Calculated properties

tetragonal Al8Ge in I4/mmm
functional: PET-MAD-S 1.6 (machine-learned potential)
lowest optical-branch frequency at the BZ center (negative for an imaginary mode): 78.45 cm-1

β-GaS in P63/mmc
functional: PET-OMat-S+D3(BJ) (machine-learned potential)
lowest optical-branch frequency at the BZ center (negative for an imaginary mode): 26.02 cm-1
κl,avg (300 K): 21.41 W/(m·K)
lattice thermal conductivity perpendicular to the c axis at 300 K: 31.10 W/(m·K)
κph ∥ c at 300 K: 2.015 W/(m·K)
average lattice thermal conductivity of the isotopically pure crystal at 300 K: 22.75 W/(m·K)
measured: thermal conductivity 10 W/(m K) (single crystal, in the basal plane, 295 K, steady-state heat flow)

tetragonal AuCu2In in P4/mmm
functional: PBEsol
lowest optical-branch frequency at the BZ center (negative for an imaginary mode): 72.17 cm-1

monoclinic ordered ZnS0.25Se0.25Te0.5 in Cm
functional: PBEsol
lowest optical-branch frequency at the BZ center (negative for an imaginary mode): 46.72 cm-1

V3Ni2 in I4/mmm, +2% uniaxial strain along [001]
functional: MEAM (force field)
lowest optical-branch frequency at the BZ center (negative for an imaginary mode): 83.62 cm-1

In3Ga2As4Sb in R3m, at 1.5 GPa
functional: r2SCAN
lowest optical-branch frequency at the BZ center (negative for an imaginary mode): 28.06 cm-1

cubic Cs2NaRhCl6 in Fm-3m
functional: PET-MAD-S 1.6 (machine-learned potential)
lowest optical-branch frequency at the BZ center (negative for an imaginary mode): 58.47 cm-1

L12 VIr3, uniaxial [001] strain of +3%, laterally clamped
functional: optB88-vdW
lowest optical-branch frequency at the BZ center (negative for an imaginary mode): 74.04 cm-1

monoclinic HgBi2F8 in C2/m
functional: HSE06
lowest optical-branch frequency at the BZ center (negative for an imaginary mode): 55.46 cm-1

BaRhO6I in P312, +2.25% shear strain between [11-20] and [0001]
functional: PBEsol
lowest optical-branch frequency at the BZ center (negative for an imaginary mode): 83.15 cm-1
mean electronic dielectric constant ε∞: 5.650
zero-frequency electronic refractive index (directional average): 2.377

tetragonal K2MgSiTe4 in I-4
functional: WC
lowest optical-branch frequency at the BZ center (negative for an imaginary mode): 32.58 cm-1

IrIn2 in I4/mcm
functional: HSE06
lowest optical-branch frequency at the BZ center (negative for an imaginary mode): 59.71 cm-1

Ba2Au in P-3m1, +3% shear strain between [11-20] and [0001]
functional: HSE06
lowest optical-branch frequency at the BZ center (negative for an imaginary mode): 56.19 cm-1

tetragonal ZrGaAl2 in I4/mmm, under 5 GPa
functional: LDA
lowest optical-branch frequency at the BZ center (negative for an imaginary mode): 70.84 cm-1

CsCl-type CoGa, sheared by +4.5% between the [001] and [110] axes
functional: PBEsol
lowest optical-branch frequency at the BZ center (negative for an imaginary mode): 215.9 cm-1

orthorhombic BaAgZn2Ga in Imm2
functional: r2SCAN
lowest optical-branch frequency at the BZ center (negative for an imaginary mode): 40.74 cm-1

tetragonal Hf3Ru2Ni in P4/mmm
functional: PET-OMat-S (machine-learned potential)
lowest optical-branch frequency at the BZ center (negative for an imaginary mode): 65.96 cm-1

ZnGaNO in Pca21
functional: PBEsol
lowest optical-branch frequency at the BZ center (negative for an imaginary mode): 105.9 cm-1

monoclinic RbAgZnS2 in C2/c
functional: PBEsol
lowest optical-branch frequency at the BZ center (negative for an imaginary mode): 36.87 cm-1

orthorhombic Zr2Zn3Ge in Pmm2
functional: PBEsol
lowest optical-branch frequency at the BZ center (negative for an imaginary mode): 82.56 cm-1

SrZn2Ga in R-3m
functional: PBEsol
lowest optical-branch frequency at the BZ center (negative for an imaginary mode): 34.08 cm-1

C54 TiSi2 in Fddd
functional: MACE-MPA-0 (machine-learned potential)
lowest optical-branch frequency at the BZ center (negative for an imaginary mode): 181.9 cm-1

orthorhombic ordered GdNiSi2.5Ge0.5 in Amm2
functional: PET-OMat-S (machine-learned potential)
lowest optical-branch frequency at the BZ center (negative for an imaginary mode): 75.27 cm-1

trigonal BaMg2S3 in P-3m1
functional: PBEsol
lowest optical-branch frequency at the BZ center (negative for an imaginary mode): 83.42 cm-1
mean electronic dielectric constant ε∞: 5.868
κl,avg (300 K): 2.194 W/(m·K)
lattice thermal conductivity perpendicular to the c axis at 300 K: 2.243 W/(m·K)
κph ∥ c at 300 K: 2.096 W/(m·K)
average lattice thermal conductivity of the isotopically pure crystal at 300 K: 2.209 W/(m·K)

tetragonal SrCu2SiS4 in I-42m, (001) plane strained biaxially by +3.6%
functional: r2SCAN
remark: doubtful: two programs disagree under PBEsol
lowest optical-branch frequency at the BZ center (negative for an imaginary mode): 29.42 cm-1

tetragonal ordered Hg0.5Mg0.5Se0.75Te0.25 in P-4m2, (100) plane strained biaxially by +0.8%
functional: PET-MAD-S 1.6 (machine-learned potential)
lowest optical-branch frequency at the BZ center (negative for an imaginary mode): 18.91 cm-1

rhombohedral KHI2 in R-3m
functional: vdW-DF2
remark: doubtful: it relaxed to a cell whose proportions differ from the given one's by over 8%
lowest optical-branch frequency at the BZ center (negative for an imaginary mode): 42.10 cm-1

RbGeSbBr6 in P312, +2% uniaxial strain along [0001], other dimensions held
functional: r2SCAN
lowest optical-branch frequency at the BZ center (negative for an imaginary mode): -64.57 cm-1
mean electronic dielectric constant ε∞: 3.734
zero-frequency electronic refractive index (directional average): 1.932

orthorhombic ordered Mo0.5W0.5Au4 in Cmmm
functional: EAM (force field)
lowest optical-branch frequency at the BZ center (negative for an imaginary mode): 44.20 cm-1

cubic KTaO3 in Pm-3m, sheared by +1.2% between the [001] and [110] axes
functional: r2SCAN
remark: doubtful: two programs disagree under PBEsol
lowest optical-branch frequency at the BZ center (negative for an imaginary mode): -31.69 cm-1

orthorhombic Mg4YSc3Ir2 in Amm2, (010) plane strained biaxially by -1.5%
functional: PBEsol
lowest optical-branch frequency at the BZ center (negative for an imaginary mode): 84.63 cm-1

Ca2AgO6I in R3, +4.5% uniaxial strain along [1-100]
functional: PBEsol
lowest optical-branch frequency at the BZ center (negative for an imaginary mode): 55.67 cm-1
mean electronic dielectric constant ε∞: 4.025
zero-frequency electronic refractive index (directional average): 2.006